Simulation summary

crystal	space group	case	theory	cell volume per atom [Å3/atom]	experiment
BaAu2	P6/mmm	-	r2SCAN	28.3	volume 27.44 Å³/atom (diffraction)
MoSi2-type Al₂Os	-	+0.8% biaxial strain in the (001) plane	PBE	14.2	-
NbS₃SeW	P3m1	-	PBE+D3(BJ)	18.6	-
As₂Ga₄PSb	P4̄2m	+3% biaxial strain in the (001) plane	PET-OMAD-S (machine-learned potential)	24.0	-
K2HF	P4/mmm	+2% biaxial strain in the (110) plane	r2SCAN	20.8	-
cubic perovskite calcium metastannate	-	-	SevenNet-l3i5+D3(BJ) (machine-learned potential)	13.2	volume 12.28 Å³/atom (diffraction)
Ti₃V₂Si₃ (titanium vanadium silicide)	P6₃/mcm	-1.5% biaxial strain in the (10-10) plane	CHGNet 0.3.0 (machine-learned potential)	14.2	-
HfZr2TaSe8	P2/m	-2.4% uniaxial strain along [001]	PBE+D3(BJ)	22.8	-